| Compound | Space group | System | Functional | Remark | Volume [Å³ per atom] | experiment |
|---|---|---|---|---|---|---|
| rhombohedral tetraaluminium tricarbide | - | - | SevenNet-l3i5 (machine-learned potential) | - | 11.7 | volume 11.42 Å³/atom (diffraction) |
| cadmium germanium nitride | R3m | 12 GPa | PBEsol | - | 12.5 | - |
| ordered K0.5Na0.5HTe | Pm | +1.2% uniaxial deformation along [010] | WC | - | 26.2 | - |
| ThCr2Si2-type KNi2Se2 | - | 4.5 GPa | r2SCAN | - | 18.4 | KNi2Se2 (I4/mmm) at ambient pressure: volume 20.49 Å³/atom (300 K, diffraction) |
| beta-lutetium orthoborate | - | (0001) plane strained biaxially by -2% | PBE+D3(BJ) | - | 11.2 | unstrained LuBO3 (R-3c): volume 11.31 Å³/atom (diffraction) |
| Co2NiCu | I4/mmm | - | EAM (force field) | - | 11.2 | - |
| ZrSnS2Se2 | Pm | - | PBE+D3(BJ) | - | 24.0 | - |
| ordered Mg0.5Zn0.5O | P-4m2 | (001) plane strained biaxially by -1.5% | r2SCAN | - | 11.7 | - |
| MgB2H8 | P42nm | - | PBEsol | - | 8.4 | - |
| wurtzite ZnO | P63mc | - | SevenNet-0 (machine-learned potential) | - | 12.4 | volume 11.90 Å³/atom (293 K, diffraction) |
| RuCo2Si6 | Immm | - | PBE | - | 13.6 | - |
| CoPtSi4 | P4/mmm | - | LDA | - | 13.9 | - |
| cassiterite (tin(IV) oxide) | - | (110) plane strained biaxially by +1% | r2SCAN+SOC | - | 12.3 | unstrained SnO2 (P42/mnm): volume 11.91 Å³/atom (diffraction) |
| Ti2TaCo3 | Cm | - | PBEsol | - | 13.1 | - |
| one-dimensional long-period superstructure PdCu3 | P4/mmm | at 3 GPa | PBEsol | - | 12.0 | PdCu3 (P4mm) at ambient pressure: volume 12.61 Å³/atom (diffraction) |
| Ge4InBi3Te10 | Pm | - | PBEsol | - | 31.0 | - |
| Ag3Cl2Br | Immm | - | PET-OMat-S (machine-learned potential) | - | 23.0 | - |
| lead(II) zirconate | I4/m | - | PBE | - | 18.0 | PbZrO3 (Pbam): volume 14.27 Å³/atom (100 K, diffraction) |
| Sr2CaO3 | P-3m1 | - | SevenNet-0 (machine-learned potential) | - | 16.5 | - |
| Cd3ZnTe2Se2 | Cmm2 | - | PBE | - | 31.2 | - |
| lanthanum orthoniobate | I41/a | (001) plane strained biaxially by -3% | MACE-MPA-0 (machine-learned potential) | - | 14.1 | unstrained LaNbO4 (C2/c): volume 13.95 Å³/atom (diffraction) |
| WSiC2 | Pmn21 | (010) plane strained biaxially by +0.75% | PBEsol | - | 11.6 | - |
| α-elemental tin | - | - | LAK | - | 38.1 | volume 34.19 Å³/atom (diffraction) |
| M'-lutetium orthotantalate | P2/c | - | SevenNet-0 (machine-learned potential) | doubtful: it relaxed to a cell whose proportions differ from the given one's by over 8% | 12.6 | volume 11.92 Å³/atom (diffraction) |
| delta′-NbN | P63/mmc | - | MACE-MPA-0 (machine-learned potential) | - | 10.9 | volume 10.55 Å³/atom (diffraction) |
| TiV2NbO8 | C2/m | - | PBE | - | 10.8 | - |
| RbVCl3 | P63/mmc | (0001) plane strained biaxially by +1.5% | MACE-MPA-0 (machine-learned potential) | - | 27.3 | unstrained RbVCl3 (P63/mmc): volume 25.77 Å³/atom (diffraction) |
| elemental cadmium | R-3m | - | r2SCAN+D3(BJ) | - | 21.5 | Cd (P63/mmc): volume 21.59 Å³/atom (diffraction) |
| In6GeS | P-6m2 | 1.5 GPa | PBE | - | 30.3 | - |
| dhcp Al | P63/mmc | - | MACE-MPA-0 (machine-learned potential) | - | 16.5 | Al (Fm-3m): volume 16.60 Å³/atom (diffraction) |
| Y3Ir2Ga2Sb2 | C2/m | +1.5% uniaxial deformation along [001] | SevenNet-0 (machine-learned potential) | - | 21.5 | - |
| Rb2TaVO6 | C2/m | - | PBE+U | - | 16.3 | - |